DFT results

Compound	Symmetry	Theory	Result	expt.
MnCo3B4	Pmm2	DFT-r2SCAN	largest atomic moment 2.26 μB; magnetisation 0.00 T; size of the spin polarisation at Fermi level 0.0 %; lead of parallel spins over the best other order -2.7 meV per magnetic atom	Co0.75Mn0.25B (alloy, Pnma): saturation moment per atom = 0.2646 μB (VSM)
KPb2BiO6	C2/m	r²SCAN+rVV10	net magnetic moment 0.00 μB per atom	-